DFT results

crystal & space group & case & functional & remark & top optical phonon [cm⁻¹] & observed \\
\hline
corundum-type indium sulfide & - & -3% biaxial strain in the (11-20) plane, other dimensions held & HSE06 & without LO-TO splitting & 382 & unstrained In2S3 (beta, I41/amd): highest zone-centre phonon = 368 cm⁻¹ (300 K, Raman) \\
Ti2Cr & Cmcm & -2.4% uniaxial strain along [010] & PBEsol & without LO-TO splitting & 279 & - \\
LiScAlBiO6 & R3 & +3% uniaxial strain along [1-100] & PBEsol & without LO-TO splitting & 661 & - \\
cubic tetranickel nitride & - & - & r2SCAN & without LO-TO splitting & 553 & - \\
ordered AlP0.5As0.25Sb0.25 & I-42m, #121 & - & GFN1-xTB (tight binding) & without LO-TO splitting & 394 & - \\
ordered Cs1.25K0.75S0.5Se0.5 & Cm, #8 & - & r2SCAN & without LO-TO splitting & 174 & - \\
KRbLaYTe4 & P2/m & -0.8% biaxial strain in the (001) plane & SOGGA & without LO-TO splitting & 168 & - \\
ordered In0.5Ga0.5S & Pmn21, #31 & -2.4% uniaxial strain along [010] & PBEsol & doubtful: it relaxed to a cell whose proportions differ from the given one's by over 8%; without LO-TO splitting & 367 & - \\
Nb2Ru & I4/mcm & - & PBEsol & without LO-TO splitting & 270 & - \\
B1 indium nitride & - & -0.8% biaxial strain in the (110) plane & PBEsol & without LO-TO splitting & 301 & InN (F-43m): highest zone-centre phonon = 457 cm⁻¹ (film, Raman scattering) \\
Heusler LiRh2Si & - & - & HISS & without LO-TO splitting & 518 & - \\
Au2GeSe2Te & Imm2, #44 & - & PET-OMAD-S (machine-learned potential) & without LO-TO splitting & 239 & - \\
ordered In0.25Ga0.75P0.5As0.5 & P3m1, #156 & - & LDA & without LO-TO splitting & 370 & - \\
NbSe & P63/mmc & on the lattice of NbS & LDA & without LO-TO splitting & 323 & - \\
indium gallium phosphide InGa2P3 & I-4m2, #119 & +2.4% biaxial strain in the (001) plane & r2SCAN & without LO-TO splitting & 351 & - \\
WPtCu & P4/nmm & -1% biaxial strain in the (110) plane & MACE-MPA-0 (machine-learned potential) & without LO-TO splitting & 213 & - \\
barium cadmium oxide BaCd2O3 & Immm, #71 & - & LDA & without LO-TO splitting & 419 & - \\
O3-nickel dioxide & - & - & LDA+U & without LO-TO splitting & 697 & - \\
cesium rubidium thallium chloride Cs2RbTlCl4 & I4/mmm, #139 & +2% uniaxial strain along [001] & HSE06 & without LO-TO splitting & 126 & - \\
Pt3Al intermetallic & Pm-3m, #221 & -2.25% uniaxial strain along [111] & HSE06 & without LO-TO splitting & 231 & - \\
Ag4RhNi intermetallic & I422, #97 & - & PBEsol & without LO-TO splitting & 322 & - \\
In4P4SZn & R3m, #160 & - & r2SCAN & without LO-TO splitting & 359 & - \\
ordered AlP0.5As0.5 & P3m1, #156 & - & r2SCAN & without LO-TO splitting & 467 & - \\
nickel palladium zinc arsenide NiPdZn2As2 & P-4m2, #115 & +1.5% uniaxial strain along [100] & PBEsol & without LO-TO splitting & 237 & - \\